Computed values

Ca2AgCd (space group P4/mmm) / PET-OMat-S (machine-learned potential) / bulk modulus K 33 GPa
AlTe (space group Fm-3m) / r2SCAN+SOC / density of states within about 0.2 eV of the Fermi energy 0.436 states/eV per atom
Ga3In2Bi5 (space group I-4m2) / r2SCAN+SOC / theoretical band gap Eg 0.00 eV
Cu2AlInW4O16 (space group C2) / PBEsol / bulk modulus K 150 GPa
ZnMnSn (space group P4/nmm) / r2SCAN (remark: not the ground state) / enthalpy of formation -0.04 eV per atom
V3Mo3Ge2Si (space group P-62m) / HSE06 / theoretical band gap Eg 0.00 eV
SrHgSi (space group P63/mmc) / PET-MAD-S 1.6 (machine-learned potential) / min. optical phonon freq. at Γ (imag. as negative) 49.91 1/cm
Sr2IrCuC (space group P4/mmm) / MACE-MPA-0 (machine-learned potential) (remark: without LO-TO splitting) / highest Γ-point phonon frequency 656 1/cm
Sc2SSe2 (space group Immm), under 2 GPa pressure / r2SCAN / a-axis length 3.705 angstrom / b 5.363 angstrom / length of lattice vector c 11.31 angstrom / mass per unit volume 4.135 g/cm3 / ⟨dNN⟩ 2.614 angstrom / minimum distance from Sc to its nearest neighbors 2.579 angstrom
Eu2Co4AsP3 (space group Amm2) / HSE06 (remark: doubtful) / density of states within about 0.2 eV of the Fermi energy 0.294 states/eV per atom
GaAl3N4 (space group P-43m), +1.5% biaxial strain in the (001) plane, other dimensions held / RS-DDH / theoretical band gap Eg 4.88 eV [expt.: Al0.75Ga0.25N (alloy, wurtzite, P63mc): band gap 5.25 eV (film, 300 K, deep-UV photoluminescence)]
Sc2Se3 (scandium sesquiselenide) (space group P-3m1) / HSE06+D3(BJ) / effective mass of electrons 0.52 m₀
CsAgO2 (space group C2/c) / TM / enthalpy of formation -0.71 eV per atom
half-Heusler TaPtGa / vdW-DF3-opt1 / G_Hill 71.04 GPa / Hill Young's modulus EH 189.4 GPa / second-order elastic constant C11 250.9 GPa / second-order elastic constant C12 157.6 GPa / second-order elastic constant C44 94.17 GPa
LiKSO4 (space group I-4) / r2SCAN+D4 (remark: without LO-TO splitting) / highest Γ-point phonon frequency 1129 1/cm
NiRh3Al8 (space group Pm-3m) / LDA / theoretical band gap Eg 0.00 eV
ScSnO2 (space group R-3m), on the lattice of InSnO2 / r2SCAN / density of states within about 0.2 eV of the Fermi energy 0.106 states/eV per atom / Drude ħω_p (rms average over x, y and z) 5.672 eV / Drude ħω_p (ab-plane component) 6.903 eV / c-axis unscreened plasma energy 1.096 eV / ρ × λ (directional average) 20.18 10⁻¹⁶ Ω m² / basal-plane resistivity scaling figure of merit (ρ0λ) 13.63 10⁻¹⁶ Ω m²
Zr2AgAuZn2 (space group P-6m2) / rVV10 (remark: doubtful: it includes the strain energy of another functional's geometry) / enthalpy of formation -0.31 eV per atom
NaMnSb (space group P4/nmm), uniaxial strain ∥ [100]: -1.5%, transverse dimensions constant / MACE-MPA-0 (machine-learned potential) / Γ-point frequency of the computational cell's topmost phonon branch 184.8 1/cm / strain energy Es 0.955 meV/atom / uniaxial stress (tension positive) -0.781 GPa
Sr3Co2O6 (space group I4/mmm) / PBEsol / net magnetic moment μ 0.45 μB/atom [expt.: Sr3Co2O6 (R-3c): saturation moment per atom 0.4091 μB (powder, in a saturating field, SQUID magnetometry)]
MgB2GeN4 (space group I-42m), uniaxial [100] strain of +1.2% / PBEsol / V/N 8.5 Å³/atom
TaW3Ni2 (space group Fmm2) / r2SCAN / min. optical phonon freq. at Γ (imag. as negative) 71.73 1/cm
CuIn2PSe2 (space group I-4m2), under 2 GPa pressure / BLYP+SOC (remark: without LO-TO splitting) / highest Γ-point phonon frequency 293 1/cm
NaPrSe2 (space group R-3m) / PBEsol+U / density of states within about 0.2 eV of the Fermi energy 0.828 states/eV per atom / average Fermi velocity 1.170 10⁵ m/s / degree of spin polarisation around EF 99.92 % / largest local magnetic moment (spin contribution) 2.129 μB
Rb2AuCuS2 (space group C2/m) / PBEsol (remark: doubtful) / reciprocal of the direction-averaged inverse hole effective mass 0.421 m₀
EuLaPd2Sb2 (space group P-3m1) / PBEsol / enthalpy of formation -1.06 eV per atom
Na2BiH (space group I4mm) / PBEsol / V/N 27.0 Å³/atom
TiSiO4 (titanium orthosilicate) (space group P2/c) / PBEsol / bulk modulus K 262 GPa
Zn2SnGe2O8 (space group C2/m) / r2SCAN / average electronic part of the relative permittivity 3.845 / long-wavelength index of refraction (isotropic average) 1.961
VAgZn2 (space group P4/mmm) / HSE06 / enthalpy of formation -0.01 eV per atom
Bi2Br4ICl (space group Cm) / HSE06+D3 / theoretical Eg^dir 3.562 eV
Ga5P3As2 (space group Cm), under 3 GPa pressure / PBEsol / static k value 13.2